DFT results

At the GGA-PBEsol level, PtGe2 (Pnnm, no. 58) shows an atomic volume of 17 Å³ per atom. As measured, it has a volume of 17.39 Å³/atom (diffraction).